Compound, Symmetry, System, experiment, Theory, Remark, Result
GeO2, "I41/amd, No. 141", -, "GeO2 (P42/mnm): electronic permittivity 4.4 (along c); GeO2 (amorphous): refractive index 1.607 (at 589 nm); GeO2 (hexagonal, P3121): size of the birefringence 0.04", PBEsol, -, mean clamped-ion dielectric constant 4.039; directionally averaged long-wavelength refractive index 2.010; birefringence (ne − no) 0.013
CsRbGeF6, "F-43m, No. 216", "neutral Cs vacancy (V_Cs), pure-element reservoirs, 36-atom supercell", -, PBEsol, doubtful: it includes the strain energy of another functional's geometry, ΔEf 7.90 eV
nitratine (NaNO3), R-3c, "Zn substituting for Na, 1 in 8", -, PBEsol, -, cell length a 5.018 Å; c 16.46 Å; average distance from the dopant site to its 6 nearest neighbors 2.138 Å; change in cell volume per atom -3.548 %
Cs2Rb2Cl3Br, Pmm2, "neutral Cl vacancy (next to 2 Br, 4 Cl, 4 Cs and 4 Rb), under +0.8% of biaxial strain in the (100) plane ({110} on the underlying tetragonal axes), 32-atom cell, from the pure elements", -, MACE-MPA-0 (machine-learned potential), -, ΔEf 3.39 eV